formula  space group  system  expt.  functional  remark  result
Sr4V2O4(Se2O5)(SeO3)4  Fdd2  -  -  optB88-vdW  -  energy of formation -1.97 eV per atom
CoGa3  P42/mnm  -  a = 6.237, c = 6.435 Å (diffraction)  RPBE  -  lattice constant a 6.317 Å; lattice constant c 6.551 Å
γ-CuBr  #216  -  electronic permittivity 4.06  r²SCANh  -  electronic permittivity 4.45
Li2MoO3(TeO3)  #14  -  volume 12.17 Å³/atom (293 K, diffraction)  BLYP  -  volume 13.3 Å³ per atom
CsYHgSe3  #63  after r2SCAN+rVV10 structural relaxation  band gap 2.54 eV (orthorhombic, single crystal, (001) face, measured on (001) crystal face)  DD-r²SCANH with spin-orbit coupling  -  calculated band gap 2.75 eV
wolframite-type MnWO4  -  -  -  DFT-r2SCAN  -  isotropic shear modulus 57.6 GPa; isotropic Young's modulus 152 GPa; isotropic Poisson's ratio 0.318; elastic constant C11 202 GPa; elastic constant C12 93.6 GPa; elastic constant C13 107 GPa
SiI4  Pa-3  -  -  r²SCAN, corrected for spin-orbit coupling  -  calculated band gap 3.01 eV
hexagonal YMnO3  #185  -  -  DFT (LDA)  -  energy of formation -2.90 eV per atom
anti-ReO3 Cu3N  -  -  formation enthalpy 74.4 kJ/mol (D0_9, 298.15 K)  DFT-PBE  -  energy of formation 0.30 eV per atom
alpha-GeTe  R3m  -  formation enthalpy -32.64 kJ/mol, or -0.16912 eV/atom (298 K)  DFT-r2SCAN  -  energy of formation -0.03 eV per atom
diamond (C)  -  -  shear modulus 530 GPa (diamond), Young's modulus 1141 GPa (diamond), Poisson's ratio 0.07 (diamond, 298 K), C11 1079 GPa (cubic, single crystal), C12 124 GPa (single crystal, 300 K)  BLYP  -  isotropic shear modulus 502 GPa; isotropic Young's modulus 1067 GPa; isotropic Poisson's ratio 0.0635; elastic constant C11 1024 GPa; elastic constant C12 98.9 GPa; elastic constant C13 98.9 GPa
montebrasite (LiAl(PO4)(OH))  -  -  volume 8.90 Å³/atom (diffraction)  HSEsol  -  volume 8.8 Å³ per atom
HfMo2  Fd-3m  -  formation enthalpy -0.06633 eV/atom (powder, high-temperature direct synthesis calorimetry)  r²SCAN+rVV10, corrected for spin-orbit coupling  -  energy of formation -0.17 eV per atom
rocksalt VN  -  -  volume 8.82 Å³/atom (293 K, diffraction)  HSE06+D3  -  volume 8.8 Å³ per atom
Tl6SI4  #128  -  volume 36.69 Å³/atom (293 K, diffraction)  DFT-r2SCAN  -  volume 38.8 Å³ per atom
Li2O  Fm-3m  -  a = 4.628 Å (antifluorite)  AM05  -  lattice constant a 4.603 Å
TiS3  #11  -  volume 18.12 Å³/atom (293 K, diffraction)  B3LYP  it relaxed far from the starting structure  volume 27.3 Å³ per atom
hexagonal ReB2  -  -  volume 9.08 Å³/atom (diffraction)  optB86b-vdW  -  volume 9.1 Å³ per atom
marcasite-type RuAs2  #58  -  volume 16.61 Å³/atom (diffraction)  BEEF-vdW  -  volume 17.4 Å³ per atom
TiMn2  P63/mmc  -  -  AM05  -  spin moment of Ti 0.00 μB; spin moment of Mn 0.00 μB
zircon-type ScPO4  -  -  a = 6.574, c = 5.791 Å (zircon)  r²SCAN0  -  lattice constant a 6.554 Å; lattice constant c 5.768 Å
inverse spinel MgFe2O4  #74  -  MgFe2O4 (alloy, Fd-3m): shear modulus 80.1 GPa (ultrasonics at 300 MPa)  r²SCAN+D3  D3 may have made this false  isotropic shear modulus 82.6 GPa; isotropic Young's modulus 216 GPa; isotropic Poisson's ratio 0.307
Eu3S4  #220  -  -  DFT-HSE06  -  energy of formation -1.92 eV per atom
Th3N4  #166  -  volume 16.94 Å³/atom (diffraction)  BLYP  -  volume 17.8 Å³ per atom
K3SmAs2S8  C2/c  -  band gap 2.2 eV (UV/vis/NIR spectroscopy)  HSEsol  4f levels left out  calculated band gap 2.83 eV
eitelite Na2Mg(CO3)2  -  -  -  DFT-r2SCAN  -  elastic constant C33 110 GPa; elastic constant C44 26.4 GPa; elastic constant C66 69.6 GPa
rock-salt EuS  Fm-3m  -  saturation moment per atom 3.45 μB  DFT-PBE  -  net moment 3.48 μB per atom
BiTeI  #156  -  -  r²SCANh  -  static permittivity 26.1
Ag3VO4  C2/c  -  -  DFT-PBEsol  -  energy of formation -1.10 eV per atom
CaZn2  #74  -  -  OFR2  -  isotropic shear modulus 27.8 GPa; isotropic Young's modulus 71.0 GPa; isotropic Poisson's ratio 0.275; elastic constant C11 120 GPa; elastic constant C12 17.1 GPa; elastic constant C13 40.8 GPa
fluorite-type PbF2  -  -  C44 24.54 GPa (fluorite, single crystal)  vdW-DF-cx  -  elastic constant C33 108 GPa; elastic constant C44 21.2 GPa; elastic constant C66 21.2 GPa
MoPt2-type VPt2  Immm  -  formation enthalpy -111.6 kJ/mol, or -0.3856 eV/atom (direct synthesis calorimetry at 1473 K)  r²SCAN-L  -  energy of formation -0.54 eV per atom